Compound; Space group; Case; Method; Remark; Result; experiment
Al4As3Sb; #8; -; RPBE+D3; doubtful: it includes the strain energy of another functional's geometry; formation enthalpy -0.37 eV atom⁻¹; -
Sn2SSe3; #164; -1% isotropic strain within the (0001) plane; PBE+D3(BJ); -; m_e* 0.29 mₑ; -
Ti4CN3; #221; -; PET-OMat-S (machine-learned potential); -; formation enthalpy -1.58 eV atom⁻¹; -
AlRu2Nb; #123; -1.2% uniaxial strain parallel to [100]; MACE-MPA-0 (machine-learned potential); -; "E_strain 2.287 meV atom⁻¹; σ_uniaxial (tensile > 0) -4.149 GPa"; -
BiSbSTe2; -; sheet; PBE; doubtful; E_vac − E_CBM 5.41 eV; -
W3NbSe8; #187; -; GFN1-xTB (tight binding); -; "elastic constant C33 88.14 GPa; elastic constant C44 9.64 GPa; Poisson's ratio (Hill) 0.272"; -
MoWS2Se2; #6; +1.5% isotropic strain within the (001) plane; PBE0@PBE; -; computed E_g 1.77 eV; MoWS2Se2 (alloy, P63/mmc): optical gap 1.74 eV (nanostructure, UV-Vis absorbance)
ScNbO4 (scandium orthoniobate); #14; -; PET-OMat-S (machine-learned potential); -; "VRH shear modulus G 92.99 GPa; VRH-averaged elastic modulus E 240.1 GPa"; -
Sc4Te2Se; #166; -; PBEsol; -; mean density of states in a window of roughly ±0.2 eV centred on E_F 0.987 states/eV per atom; -
FeO (iron monoxide); #225; initial symmetry R-3m; BLYP; -; "mean density of states in a window of roughly ±0.2 eV centred on E_F 0.650 states/eV per atom; average Fermi velocity 3.077 10⁵ m/s; spin polarisation in the vicinity of the Fermi level -98.95 %; maximum site-projected spin moment 3.600 Bohr magnetons"; ordered moment 4.03 μB (for Fe, for the composition Fe₀.₉₉O, at 8 K, by neutron diffraction, on a powder)
In2NaSr; #225; -0.8% uniaxial strain parallel to [110]; PET-OMat-S (machine-learned potential); -; "E_strain 0.168 meV atom⁻¹; σ_uniaxial (tensile > 0) -0.221 GPa"; -
wurtzite MgSe; P63mc; -; HSEsol; -; computed E_g 3.53 eV; MgSe (zinc blende, F-43m): band gap 4.05 eV (300 K)